compound; space group; case; functional; result; experiment
SrBiCoSbO6; P21; -; r2SCAN+U; atomic volume 12.9 Å^3/atom; -
CoSn; P6/mmm; -; r2SCAN meta-GGA; magnetic moment 0.00 μB/atom; -
LaLuTe3; Pnma; -; r2SCAN+rVV10; magnetic moment 0.00 μB/atom; -
VCo3; Pm-3m; -; r2SCAN meta-GGA; atomic volume 10.8 Å^3/atom; VCo3 (P6/mmm): volume = 11.21 Å³/atom (diffraction)
Ru34AlO2; P-3m1; -; r2SCAN meta-GGA; magnetic moment 0.00 μB/atom; -
GaAlO3; R32; -; HSE06 hybrid DFT; calculated electronic band gap 6.03 eV; GaAlO3 (alloy, R-3c): band gap = 6.45 eV (film, XPS energy-loss onset)
SnRu7O16; Cmmm; -; r2SCAN meta-GGA; "modulus of rigidity (G) 107 GPa; modulus of elasticity in tension 281 GPa"; -
Ge2RuO6; P-31m; -; r2SCAN meta-GGA; E_form -1.50 eV/atom; -
GaC3N5; Pmmn; -; r2SCAN+rVV10; E_form -0.03 eV/atom; -
VCu2Zn; I4/mmm; -; r2SCAN meta-GGA; E_form -0.05 eV/atom; -
nevskite (bismuth monoselenide); -; -; r2SCAN+rVV10; atomic volume 30.1 Å^3/atom; BiSe (Fm-3m): volume = 26.87 Å³/atom (diffraction)
In2TeS5; P-1; -; r2SCAN+rVV10; E_form -0.43 eV/atom; -
Ag2(BF4)F2; Pm; -; r2SCANh; E_form -2.08 eV/atom; -
Cr6Ga3CN2; P63/mcm; double counting: fixed, bands: pbesol, kelvin: 600; PBEsol+DMFT at 600 K with a fixed double counting; minimum of the magnetic-ion character at the VBM and at the CBM (DMFT, 0 if gapless or if the gap is set by a wide band) 0.00 %; -
NaReSiO6; P-1; -; r2SCAN meta-GGA; "ρ_calc 3.98 g cm⁻³; energy relative to competing phases 36 meV/atom; energy of cohesion 5.66 eV/atom"; -
Ti2P4TeSe11; P1; -; r2SCANh; "calculated direct gap E_g^dir 1.84 eV; calculated band-gap energy (incl. SOC) 1.77 eV; ρ_calc 3.68 g cm⁻³; energy relative to competing phases 19 meV/atom"; -
Y3Sc(OH)12; Pm; -; vdW-DF3-opt2; E_form -2.04 eV/atom; -
Fe2Se3; Pmmn; (001) surface; r2SCAN meta-GGA; surface formation energy 0.05 J/m^2; -
LaTh2Sb3Te; Cc; -; r2SCAN+rVV10; E_form -1.31 eV/atom; -
dimagnesium silicate; Pmma; -; r2SCAN meta-GGA; E_form -3.03 eV/atom; Mg2SiO4 (forsterite, Pnma): formation enthalpy = -2176.9 kJ/mol (298 K)
NaSbN2; I-42d; -; r2SCAN meta-GGA; bulk elastic modulus 71 GPa; -
CoPd4Sb2; P63cm; -; r2SCAN+rVV10; "ρ_calc 10.52 g cm⁻³; energy relative to competing phases 95 meV/atom; energy of cohesion 4.35 eV/atom; density of states at the Fermi level 0.37 per eV per atom"; -
Cu3NiS5; Cmcm; -; r2SCAN+rVV10; atomic volume 16.5 Å^3/atom; -
SiNBr; Pca21; -; rev-vdW-DF2; "ρ_calc 3.54 g cm⁻³; energy relative to competing phases 8 meV/atom"; -